DFT results

1. monoclinic IrSb2 in P2_1/c: HSE12 computed band gap 0.88 eV; vs measured: band gap 0.98 eV (polycrystal, from high-temperature transport measurements)
2. CrAl in Imma: PBEsol+DMFT largest lasting moment of a d shell in the paramagnet 0.353 μB, largest instantaneous moment of a d shell 1.985 μB
3. trigonal FeIr2 in P-3m1: MACE-MPA-0 (machine-learned potential) lowest optical phonon at the zone centre (negative if imaginary) 73.62 cm⁻¹
4. (110)-oriented tetragonal Al2CS surface in I-42d, 5.3 Å slab: WC (remark: doubtful: it includes the strain energy of another functional's geometry) surface energy 1.63 J/m2
5. (10-10)-oriented hexagonal Y3FeAl3Sn2 surface in P-62m, 12.4 Å slab: mBEEF density of states within about 0.2 eV of the Fermi level 0.496 states/eV per atom
6. tetragonal Rb2FeH4 in I4/mmm: r2SCAN+rVV10 net magnetic moment 0.29 μB/atom
7. Sc3RuGa3Ge2 in P31m, neutral Ga-on-Ge antisite, 54-atom cell: r2SCAN+D3(BJ)-ATM density of states within about 0.4 eV of the Fermi level 0.283 states/eV per atom
8. orthorhombic LiCuAg3Zn4 in Imm2: SevenNet-0 (machine-learned potential) transverse speed of sound in a polycrystal 1.204 km/s, elastic Debye temperature 163.9 K
9. monoclinic MgZn3S2Se2 in Pm: DFT-PBEsol mean distance from Se to its 4 nearest neighbours 2.469 Å
10. Ti3Au5 in P4/mmm, (110) surface, 7.2 Å film: DFT-r2SCAN surface energy 1.33 J/m2
11. A15 Nb3Sn: DFT-HSE06 density of states within about 0.4 eV of the Fermi level 0.938 states/eV per atom
12. trigonal TlMnAlF6 in P312, fluorine-site oxygen (O_F), substituted fraction x = 1/18: DFT-r2SCAN substitution energy 2.05 eV
13. monoclinic SrLaIr in P2_1/m, iridium-site platinum (Pt_Ir), substituted fraction x = 1/8: vdW-DF-C09 (remark: doubtful: it includes the strain energy of another functional's geometry) substitution energy -1.09 eV
14. tetragonal Fe2MnSnN in P4/mmm, iron-site copper (Cu_Fe), substituted fraction x = 1/12: DFT-PBEsol (remark: doubtful) density of states within about 0.4 eV of the Fermi level 0.916 states/eV per atom, spin polarisation near the Fermi level -21.01 %, net spin moment of the cell 13.98 μB, largest spin moment on one atom 1.518 μB
15. In3B2PAs4 in Imm2: PET-OMat-S (machine-learned potential) shear modulus (Hill average) 27.96 GPa, Young's modulus (Hill average) 74.03 GPa, Poisson's ratio (Hill average) 0.324, Vickers hardness (empirical estimate) 4.221 GPa, longitudinal speed of sound in a polycrystal 4.508 km/s, transverse speed of sound in a polycrystal 2.300 km/s
16. Ba2AuN in R-3m: HSE12s+SOC mean electron effective mass 0.26 m_e
17. cubic SrLa2O4 in Fd-3m, lanthanum-site barium (Ba_La), substituted fraction x = 1/8: r2SCAN+D3(BJ)-ATM net spin moment of the cell 1 μB, largest spin moment on one atom 0.208 μB
18. ZnGa2SiAs4 in I-42m, Ge substituting for Ga, 1 in 10: DFT-r2SCAN substitution energy 1.77 eV
19. monoclinic RuOs2Pd4 in C2/m: BEEF-vdW formation energy 0.19 eV/atom
20. trigonal NiCuSn2 in P-3m1: r2SCAN+rVV10 formation energy -0.14 eV/atom
21. alpha-cristobalite SiO2 in P41212, C substituting for O, 3.12% C: DFT-PBEsol net spin moment of the cell 2 μB, largest spin moment on one atom 0.989 μB
22. monoclinic Ga2AlN3 in Pm, aluminum-site magnesium (Mg_Al) (site 2 of 2), substituted fraction x = 1/8: DFT-r2SCAN lattice constant a 5.470 Å, lattice constant b 3.160 Å, lattice constant c 7.738 Å, mean distance from the doped site to its 4 nearest neighbours 2.043 Å, change in volume per atom 0.877 %
23. tetragonal Nb3IrPt2 in P4/mmm: PET-OMat-S (machine-learned potential) volume 16.4 Å³/atom
24. tetragonal Hf6InAl in P4/mmm, aluminum-site lead (Pb_Al), substituted fraction x = 1/4: DFT-r2SCAN lattice constant a 4.384 Å, lattice constant c 8.760 Å, mean distance from the doped site to its 12 nearest neighbours 3.124 Å, change in volume per atom 1.126 %